When CaIr2In5 (Immm) is calculated with DFT-r2SCAN, the volume is 22.6 Å³ per atom. Experimentally, CrP4 (C2/c) has a bulk modulus of 132.3 GPa (powder, X-ray diffraction in a diamond anvil cell). We ran DFT-r2SCAN on chromium phosphide (CrP₄) (#9) and found that its log moment slope with log volume is 2.86 and its hydrostatic bulk modulus is 91.4 GPa.